Computed values

Compound  Symmetry  System  Functional  Remark  Volume [Å³/atom]  expt.
HfZrS4  Cmmm  at 4 GPa  DFT (PBE)  -  22.1  -
beta-HScO2  -  -  PET-OMat-S+D3(BJ) (machine-learned potential)  -  9.5  -
B2NP  R3m  -  SevenNet-0 (machine-learned potential)  -  8.7  -
V2O5  P2/m  at 5 GPa  DFT (PBE)  -  12.7  V2O5 (Pmmn) at ambient pressure: volume = 12.91 Å³/atom (diffraction)
stannite Cu2MnSnS4  I-42m  -  SevenNet-0 (machine-learned potential)  -  20.6  -
VTaC2  R-3m  -  PET-MAD-S 1.6 (machine-learned potential)  -  10.0  -
La3FeAl2O9  P4/mmm  -2% uniaxial strain along [001]  DFT (PBEsol)  -  10.8  -
fluoroperovskite CsCaF3  -  +1% biaxial strain in the (001) plane  MACE-MPA-0+D3(BJ) (machine-learned potential)  -  19.2  -
SbNbN2Cl2  R3m  -  optB88-vdW  -  17.9  -
Pt4GeSi3  Pm  -2.4% biaxial strain in the (100) plane  DFT (PBE)  -  15.4  -
rutile-type WO2  -  -1.2% biaxial strain in the (001) plane  DFT (PBEsol)  -  10.8  unstrained WO2 (P21/c): volume = 11.09 Å³/atom (diffraction)
HgZnS2  R3m  -  PET-OMAD-S (machine-learned potential)  -  22.1  -
ZrAs  Fm-3m  -  WC  -  19.9  ZrAs (P63/mmc): volume = 20.16 Å³/atom (diffraction)
PdPtGeSi  Pm  +1% biaxial strain in the (001) plane  DFT (PBE)  -  16.3  -
AlIn3O6  R3  -3% biaxial strain in the (10-10) plane  DFT (PBE)  -  11.6  -
Ir3CoAl6  P3m1  -  PET-OMat-S (machine-learned potential)  -  15.3  -
Pb3C2Ge  P3m1  -  DFT (PBE)  -  23.6  -
B1 HfC  -  -  DFT (PBEsol)  -  12.2  -
YN  P6_3/mmc  started as wurtzite  PET-OMAD-S (machine-learned potential)  -  16.7  YN (Fm-3m): volume = 14.50 Å³/atom (diffraction)
SnSSe  I212121  -  MACE-MPA-0 (machine-learned potential)  -  31.0  -
Fe3Pd7Ga4  R3  -  DFT (PBE)  -  14.8  -
In3Ga2As5  I-4m2  -1% biaxial strain in the (100) plane  DFT (PBE)  -  26.9  -
LiMg2  P-6m2  -  DFT (PBEsol)  -  21.4  -
famatinite-type Cu3SbSe4  -  +3% biaxial strain in the (001) plane  PET-OMAD-S (machine-learned potential)  -  22.4  unstrained Cu3SbSe4 (I-42m): volume = 22.59 Å³/atom (diffraction)
Ni3Cu3Sn2  R3m  at 4.5 GPa  WC  -  13.0  -
Mg2SnGeO6  Cm  +1.6% biaxial strain in the (100) plane  MACE-MPA-0 (machine-learned potential)  -  12.4  -
Sr3SmV2O9  P63/mmc  -  PBE+U  -  14.3  -
Ti2GeO6  C222  -  rigid-ion Morse (force field)  -  18.5  -
Y2TaNbO8  P2  +1.5% uniaxial strain along [010]  SevenNet-0 (machine-learned potential)  -  12.8  -
t-HfO2  -  +3% biaxial strain in the (110) plane  PET-OMat-S (machine-learned potential)  -  11.8  unstrained HfO2 (P21/c): volume = 11.53 Å³/atom (diffraction)
AgAl  R-3m  +1.2% biaxial strain in the (0001) plane  EAM (force field)  doubtful: it relaxed to a cell whose proportions differ from the given one's by over 8%  16.8  -
RuNi3GeSi3  Pm  -  BLYP  -  13.9  -